4H-strontium manganese trioxide by r²SCAN+U → volume per atom 11.7 Å³/atom; vs expt.: volume = 11.64 Å³/atom (diffraction)
ZnGexSi1−xP2 (x = 0.5) (space group I-42d), random solid solution by r2SCAN meta-GGA → volume per atom 19.4 Å³/atom
Nb3Se3S (space group P63/m), random alloy by r2SCAN meta-GGA → volume per atom 21.4 Å³/atom
BaSrCu2 (space group P63mc) by r²SCAN+rVV10 → volume per atom 32.6 Å³/atom
Ta2O5 (space group C2) by r2SCAN meta-GGA → volume per atom 11.2 Å³/atom; vs expt.: Ta2O5 (Pmmm): volume = 12.73 Å³/atom (diffraction)
La3MoO6 (space group R-3) by r²SCAN+U → volume per atom 16.5 Å³/atom
IrBrCl2 (space group C2/m) by r²SCAN+rVV10 → volume per atom 23.4 Å³/atom
triclinic nickel(II) metavanadate by r²SCAN+U → volume per atom 10.9 Å³/atom; vs expt.: volume = 10.88 Å³/atom (diffraction)
BaMo0.2Zr0.8(PO4)2 (space group C2/m), random solid solution by r²SCAN+U → volume per atom 14.9 Å³/atom
florenskyite (TiFeP) by r2SCAN meta-GGA → volume per atom 12.6 Å³/atom
CaAgxPt1−xSb (x = 0.75) (space group Pnma), random solid solution by r2SCAN meta-GGA → volume per atom 24.6 Å³/atom
LaSiBO5 stillwellite (space group P31) by r2SCAN meta-GGA → volume per atom 11.5 Å³/atom; vs expt.: volume = 11.33 Å³/atom (diffraction)
PbxRh1−xSe (x = 0.733) (space group Fm-3m), random solid solution by r²SCAN+rVV10 (remark: The cell didn't keep the structure that is given, since its atoms moved up to 1.4 Å from their sites and it was strained by 7%, so its values are those of a distorted form) → volume per atom 25.7 Å³/atom
Mo0.25Sn0.75Ni3 (space group Pmmn), random alloy by r2SCAN meta-GGA → volume per atom 12.3 Å³/atom
BaCa2MgSi2O8 (space group P-3) by r2SCAN meta-GGA → volume per atom 12.4 Å³/atom; vs expt.: volume = 12.38 Å³/atom (diffraction)
Fe(SO4)2 (space group C2/m) by r²SCAN+rVV10 → volume per atom 11.7 Å³/atom